DFT results

Cu2InNi (P4/mmm) by vdW-DF-C09 => cell volume per atom 13.2 Å3/atom
AlCW2 (P63/mmc), under biaxial strain of -2.25% in the (10-10) plane by hybrid DFT (HSE06) => cell volume per atom 12.8 Å3/atom
stannite CCoTS by PET-OMat-S (machine-learned potential) (remark: not the ground state) => cell volume per atom 19.8 Å3/atom; vs measured: volume 19.63 Å³/atom (diffraction)
D022-Mn3Ga (I4/mmm) by PET-OMat-S (machine-learned potential) => cell volume per atom 12.4 Å3/atom